compound	space group	case	experiment	theory	remark	result
YNi₅	P6/mmm	-	formation enthalpy -204.6 kJ/mol, or -0.3534 eV/atom (298 K, experimental value quoted from Pasturel et al.)	LDA	doubtful: it includes the strain energy of another functional's geometry	energy of formation -0.32 eV per atom
D0c Pt₃Al(101) surface	-	4.5 Å film	-	MEAM (force field)	doubtful	surface energy 1.79 J/m²
Cs2MnNiI6	P-3m1	neutral I vacancy, 30-atom cell	-	PBE	-	net spin moment of the cell 9.998 μB; largest spin moment on one atom 4.308 μB
Ti₂CSn MAX phase	-	Ti-site Nb, under +1.6% of biaxial strain in the (0001) plane (on the ordered crystal's own axes), 1 in 16	-	PBEsol	-	density of states within about 0.4 eV of the Fermi level 0.513 states/eV per atom
α-cristobalite silicon(IV) oxide(100) surface	P4₁2₁2	5.0 Å film	SiO2 (phase not stated): mean surface energy 0.3 J/m²	r2SCAN	-	surface energy 0.82 J/m²
AlNbAs₂Br₂	Pm	-	-	PBE+D3(BJ)	-	mean spacing of the layers 6.220 Å
In₈Te₃Se₃S₂	P3m1	In-site Si (site 4 of 8), 4.17% Si	-	PBE+D3(BJ)	doubtful	net spin moment of the cell 0.357 μB; largest spin moment on one atom 0.025 μB
Ni₃Fe	I4/mmm	neutral Ni vacancy (site 2 of 2), 32-atom cell, Ni-rich	-	PBE	doubtful	defect formation energy 1.74 eV
KSnAs	P63mc	(10-10) surface, 7.1 Å film	-	LDA	doubtful: it includes the strain energy of another functional's geometry	surface energy 0.65 J/m²
ordered In₀.₂₅Ga₀.₇₅	Pmmm	-	-	PBE	-	calculated band gap 0.00 eV
WMoRu6	P-6m2	-	-	WC	-	density of states within about 0.4 eV of the Fermi level 1.000 states/eV per atom
vanadium(IV) selenide	-	ultrathin sheet, under +1.5% of biaxial strain in its plane	-	PBE	not the ground state	work function 5.02 eV
titanium(IV) oxide	Pnma	-	TiO2 (anatase, I41/amd): smallest direct gap 3.98 eV (experiment quoted from earlier work)	r2SCAN	-	calculated smallest direct gap 3.759 eV
Ga₄Al₄SiGe₃O₂₀	P1	-	-	PBEsol	doubtful: it includes the strain energy of another functional's geometry	energy of formation -2.24 eV per atom
SrAg₂AlSb(100) surface	I4mm	8.9 Å film	-	PBE	doubtful	density of states within about 0.2 eV of the Fermi level 0.379 states/eV per atom
Ta₂Nb₅WC₂N₆	I4mm	-	-	LDA	-	energy of formation -1.08 eV per atom
LiFe₂ZnAs₂(110) surface	Pmma	5.8 Å film	-	PBE	doubtful	calculated band gap 0.00 eV
Ca4Zr4S11O	P1	-	-	PBE	-	density 3.399 g/cm³; mean distance to the nearest neighbour 2.515 Å; lattice constant a 6.495 Å; lattice constant b 6.983 Å; lattice constant c 9.634 Å; mean distance from O to its 3 nearest neighbours 2.355 Å
LiMg₇	Im3̄m	-	-	PET-MAD-S 1.6 (machine-learned potential)	-	shear modulus (Hill average) 17.89 GPa; Young's modulus (Hill average) 45.91 GPa; elastic constant C11 40.66 GPa; elastic constant C12 32.57 GPa; elastic constant C44 42.19 GPa; highest zone-centre vibration of the computed cell 299.8 cm⁻¹
rutile molybdenum(IV) oxide(100) surface	-	9.3 Å film	-	LDA	-	calculated band gap 0.00 eV
potassium gold(III) chloride	I4/mcm	-	-	PET-OMAD-S+D3(BJ) (machine-learned potential)	-	elastic constant C11 23.27 GPa; elastic constant C12 14.11 GPa; elastic constant C13 14.84 GPa; elastic constant C33 26.43 GPa; elastic constant C44 -0.04 GPa
2H-tantalum disulphide	-	ultrathin sheet, 1 layer	-	r2SCAN+rVV10	-	calculated band gap 0.00 eV
MgZrN₂(112̄0) surface	R3̄m	6.4 Å film	-	PBE	-	calculated band gap 1.69 eV
RhCu	P-6m2	(11-20) surface, 4.0 Å film	-	SevenNet-0 (machine-learned potential)	-	surface energy 1.74 J/m²